DFT results

formula; symmetry; system; theory; remark; cell volume per atom [Å^3/atom]; measured
AgAsHfSi; P4/nmm; -; DFT (LDA); -; 16.8; -
PtS10Ti4; C2/m; (001) plane strained biaxially by +3%; rev-vdW-DF2; -; 19.6; -
BaIr2BAs; I4mm; -; DFT (LDA); -; 18.5; -
Co5Cu; P-6m2; -; DFT-r2SCAN; -; 10.8; -
CdMgSn4Y6; P4/mmm; -; MACE-MPA-0 (machine-learned potential); -; 27.2; -
Cs2F6KSb; Fm-3m; -; PET-OMAD-S (machine-learned potential); -; 21.2; -
YbFCl; P4/nmm; at 12 GPa; DFT-r2SCAN; doubtful: two programs disagree under PBEsol; 14.0; -
Al8PAs5Sb2; R3m; +1% biaxial strain in the (11-20) plane; GFN1-xTB (tight binding); -; 22.7; -
Co2LiSbSe4; I-42m; (001) plane strained biaxially by -1%; DFT-PBEsol; -; 21.6; -
Sc3RuCoGa4; P-6; -0.8% biaxial strain in the (0001) plane; DFT-PBEsol; -; 15.9; -
AsB4BiPSb; Pm; -; DFT-PBEsol; -; 15.7; -
CdHgSe2; P3m1; -; DFT-PBEsol; -; 28.6; -
OTi6; P-31m; (11-20) plane strained biaxially by -2.4%; PET-MAD-S 1.6 (machine-learned potential); -; 15.0; unstrained OTi6 (P-31m): volume 15.43 Å³/atom (diffraction)
FeGa2MnNi4; P4/mmm; -; HISS; doubtful: it relaxed to a cell whose proportions differ from the given one's by over 8%; 12.1; -
PdIn2; Fm-3m; -; DFT-PBEsol; -; 21.4; -
Cl3FeRb; Pm-3m; -; DFT-PBEsol; -; 22.9; -